DFT results

DFT-r2SCAN predicts that the (201) surface of Nb2MoB2 (P4/mbm) has a work function of 4.40 eV.
DFT-r2SCAN gives a σ-AlTa$_2$(301) slab a surface energy of 2.74 J/m2.
r²SCANh predicts that mercuric sulfate (Pmn2$_1$) has a formation energy of -1.15 eV/atom. As measured, it has a formation enthalpy of -707.4 kJ/mol, or -1.222 eV/atom (powder, standard thermochemical table).
r²SCAN+rVV10 gives TlBiSe2 (R-3m) a net magnetic moment of 0.00 μB/atom.
PBEsol, with the gap widened to HSE06's predicts that chalcopyrite-type zinc germanium phosphide has an electronic permittivity with the gap widened to HSE06's of 10.3 and a static permittivity with the gap widened to HSE06's of 12.1.
DFT-r2SCAN predicts that MoNbTe$_4$ (P$\bar{6}$m2) has a least plasma energy over polarisations of 0.81 eV, a ratio of the second-greatest to the greatest of the three principal plasma energies of 1, a share of sunlight that a flat surface absorbs of 59 %, a transmittance of daylight through a film 10 nm thick of 27 %, a plasmonic quality −ε1/ε2 at 633 nm of 0.00 and a reflectance at 633 nm of 41 %.
DFT-r2SCAN predicts that tetragonal tantalum (P4$_2$/mnm) has a phonon-limited resistivity at 300 K along the best direction of 168.66 μΩ cm.
DFT-r2SCAN gives Y5Ge3 (P63/mcm) a shear modulus of 55 GPa and a Young's modulus of 133 GPa.
DFT-r2SCAN predicts that Ag$_3$Pd$_6$Te (P2$_1$/m) (remark: without scattering by electrons; metallic, and in good metals electrons carry most of the heat; the lattice part leaves out scattering by electrons, so may be too high) has a lattice thermal conductivity along a at 300 K by the Boltzmann equation in r2SCAN of 1.25 W/(m K), a lattice thermal conductivity along b at 300 K by the Boltzmann equation in r2SCAN of 1.62 W/(m K), a lattice thermal conductivity along c at 300 K by the Boltzmann equation in r2SCAN of 1.33 W/(m K), a mean lattice thermal conductivity with one isotope of each element at 300 K by the Boltzmann equation in r2SCAN of 1.41 W/(m K) and a lattice thermal conductivity in its best direction at 300 K by the Boltzmann equation in r2SCAN of 1.62 W/(m K).
r²SCAN+U gives perovskite calcium manganite (Pnma) a net magnetic moment of 0.00 μB/atom.
HSE06 with spin-orbit coupling where it matters, over all directions predicts that CuPt-ordered GaAlAs2 (R3m) has a mean electron effective mass of 0.11 m_e.
DFT-r2SCAN gives a Hf$_2$N$_3$Sc$_2$(31$\bar{1}$) slab (C2/m) a surface energy of 1.58 J/m2.